DFT results

## PtAs2 [Pa-3]
DFT-PBEsol results
modulus of elasticity in shear (isotropic): 92.1 GPa
isotropic modulus of elasticity E: 231 GPa
Poisson's ratio of a randomly oriented polycrystal: 0.253
single-crystal elastic constant C11: 326 GPa
single-crystal elastic constant C12: 70.9 GPa
single-crystal elastic constant C13: 70.9 GPa

## Heusler Pd2HfAl [Fm-3m]
r²SCANh results
ΔEf: -0.90 eV/atom

## CdIn2S4 [Fd-3m]
DFT-PBEsol results
ΔEf: -0.63 eV/atom

## V4Ba2Te3O18 [C2/c]
vdW-DF2 results
calculated VBM–CBM gap: 2.70 eV

## orthorhombic W3Al2O12
BLYP results
unit cell dimension a: 12.972 angstrom
b-axis length: 9.247 angstrom
c: 9.320 angstrom

## Sn4Ni3 [C2/m]
r²SCAN+D4 results
modulus of elasticity in shear (isotropic): 57.3 GPa
isotropic modulus of elasticity E: 148 GPa
Poisson's ratio of a randomly oriented polycrystal: 0.289
single-crystal elastic constant C11: 208 GPa
single-crystal elastic constant C12: 74.2 GPa
single-crystal elastic constant C13: 72.7 GPa
lab value: shear modulus 50 GPa (293 K, from Young's modulus and Poisson's ratio measured in compression), Young's modulus 133 GPa, Poisson's ratio 0.33 (static compression test)

## chalcopyrite CdGeP2 [I-42d]
DFT (LDA) results
εs: 15.0
lab value: static permittivity 12.02 (chalcopyrite)

## layered CoLiO2
r²SCAN+U results
bulk modulus B: 164 GPa
lab value: bulk modulus 149 GPa (powder, high-pressure X-ray diffraction)